Calculated properties

compound, symmetry, system, theory, remark, result, expt.
FeSb2Se4, R-3m, -, r2SCAN+rVV10, -, enthalpy of formation -0.2 eV per atom, -
Ti7P4, C2/m, -, DFT (r2SCAN), -, enthalpy of formation -1.2 eV per atom, -
Cd3TeS2, Fdd2, -, hybrid DFT (HSE06), -, magnetization M 0.0 μB per atom, -
BaSrFe4O8, P-31m, -, "r2SCAN, with the LDA for the positron", -, perfect-crystal positron annihilation lifetime 198 ps, -
WMo7, P4/mmm, -, DFT (r2SCAN), -, magnetization M 0.0 μB per atom, -
SrZn2N2, P-3m1, -, hybrid DFT (HSE06), -, calculated VBM–CBM gap 1.7 eV, band gap 1.6 eV (powder)
Mn3(PO4)2, P21/c, -, r2SCAN+U, -, bulk modulus B0 90 GPa, -
ZrSnO3, Pbam, -, hybrid DFT (HSE06), -, high-frequency relative permittivity 5.25; lowest optical phonon frequency at Γ 46 cm⁻¹; highest optical phonon frequency for q → 0 including the nonanalytic term 793 cm⁻¹, -
Nb2Ir6B(211) surface, Fm-3m, -, DFT (r2SCAN), -, electron work function 5.0 eV, -
Ce3HgO, Pm-3m, -, r2SCAN+rVV10, -, G 37 GPa; E-modulus 94 GPa, -
Hg5Te4Se, R3m, -, DFT (r2SCAN), -, G 13 GPa; E-modulus 36 GPa, -
double perovskite Sr2NdBiO6, -, -, hybrid DFT (HSE06), 4f levels left out, calculated lowest direct bandgap 3.87 eV; calculated band gap with SOC 3.56 eV, -
C2N2(100) surface, Pbca, "atoms: as cut, against: Si", "band alignment (HSE06, as a correction to r2SCAN+rVV10)", -, "ΔEc vs Si (HSE06) -0.26 eV; energy barrier for hole transfer from silicon calculated with the HSE06 hybrid functional 5.06 eV; min(CBO, VBO) vs. Si (HSE06) -0.26 eV", -
1T-TaS2, P-3m1, -, vdW-DF-cx, -, magnetization M 0.0 μB per atom, -
Mg16S15I, I-43m, -, r2SCANh, -, calculated VBM–CBM gap 0.0 eV, -
bixbyite In2O3, -, -, r2SCAN+rVV10, -, magnetization M 0.0 μB per atom, -
Ba2Sn(AsO4)2, R-3m, -, HSE06 with spin-orbit coupling, -, HSE06 direct–fundamental gap difference including SOC 0.20 eV; Eg(HSE06) − Eg(HSE06+SOC) 0.04 eV, -
Sr16Y7Bi8SiO48, P1, -, r2SCANh, -, enthalpy of formation -2.6 eV per atom, -
ZrCuGa2, P4/mmm, (110) surface, DFT (r2SCAN), -, electron work function 4.0 eV, -
Mn6FeSnN2(100) surface, Fm-3m, -, DFT (r2SCAN), "on the Mn2FeSn side of (100), next to Fe", dissociation barrier of adsorbed H2 (r2SCAN) 0.03 eV; transition-state (TS) energy for H2 splitting at the r2SCAN level -0.33 eV, -
USbTe, P4/nmm, -, r2SCAN+rVV10, -, enthalpy of formation -0.9 eV per atom, -
Ca3Ag2Cl8, C2/m, -, DFT (r2SCAN), -, atomic volume 27 Å^3/atom, -
Hf3C2, C2/m, -, r2SCAN+rVV10, -, bulk modulus B0 184 GPa, -
Ga2Al4O9, C2/m, -, "the study of doping limits (r2SCAN, against HSE06's band edges)", -, p-type pinning energy relative to the VBM 0.56 eV; n-type doping limit below the CBM 0.72 eV, -